[PBEsol] trigonal Ce2ZrO6 [P-3m1] (remark: doubtful): electron effective mass m* = 4.86 mₑ
[WC] trigonal HfSiC2 [P3m1], -1.5% biaxial strain in the (0001) plane (remark: doubtful): electron effective mass m* = 0.60 mₑ
[PBE] Al2GeSiO7 [Cm]: electron effective mass m* = 0.45 mₑ
[LDA] tetragonal calcium peroxide [I4/mmm]: electron effective mass m* = 1.35 mₑ
[LDA] trigonal Al4Se3S [P3m1]: electron effective mass m* = 0.47 mₑ
[PBEsol] monoclinic NaBiO2 [P21/m]: electron effective mass m* = 0.44 mₑ
[GLLB-SC] monoclinic Ge2STe [Cm], -1% biaxial strain in the (001) plane: electron effective mass m* = 0.24 mₑ
[r2SCAN] rhombohedral RbLuO2 [R-3m]: electron effective mass m* = 0.55 mₑ
[GLLB-SC] 2H-WSe2 [P63/mmc]: electron effective mass m* = 0.46 mₑ
[PBEsol] germanium selenide, atomically thin sheet, +0.8% biaxial strain in its plane: electron effective mass m* = 0.21 mₑ
[r²SCAN+D3(BJ)] tetragonal Sc2ReO5 [P4/n] (remark: doubtful: the result may have an error that comes from the set-up or the analysis): electron effective mass m* = 0.36 mₑ
[SCAN] orthorhombic CaSrZr2O6 [Cmmm]: electron effective mass m* = 0.56 mₑ
[r²SCAN+rVV10] titanium dibromide, atomically thin sheet, -1.2% uniaxial strain along a shortest lattice vector: electron effective mass m* = 1.06 mₑ
[PBE] MgHfO3 [R3m]: electron effective mass m* = 0.40 mₑ
[LDA] trigonal indium arsenate [P3121], +0.8% biaxial strain in the (0001) plane: electron effective mass m* = 0.39 mₑ
[WC] Ge2SSe, atomically thin sheet, -1% biaxial strain in its plane (remark: doubtful): electron effective mass m* = 0.17 mₑ
[PBEsol] layered lithium cobalt oxide [R-3m]: electron effective mass m* = 1.53 mₑ
[r2SCAN] trigonal HfSi3C4 [P3m1], at 5 GPa (remark: doubtful): electron effective mass m* = 0.82 mₑ
[PBE+D3(BJ)] rhombohedral WMoS4 [R3m]: electron effective mass m* = 0.61 mₑ
[revPBE] wurtzite indium phosphide [P63mc]: electron effective mass m* = 0.04 mₑ; vs observed: InP (P63mc): electron mass = 0.078 m_e (nanostructure, along c, magneto-photoluminescence up to 29 T)
[PBEsol] Ti4PdPt3Sn4 [P-43m]: electron effective mass m* = 1.32 mₑ
[PBE] orthorhombic RbYOSe [Pmm2]: electron effective mass m* = 0.39 mₑ
[rev-vdW-DF2] W3MoTe8 [P-6m2], +1.5% biaxial strain in the (0001) plane (remark: doubtful): electron effective mass m* = 0.81 mₑ
[PBEsol+D3] trigonal GaAl2PAs2 [P3m1], +1.5% uniaxial strain along [0001]: electron effective mass m* = 0.33 mₑ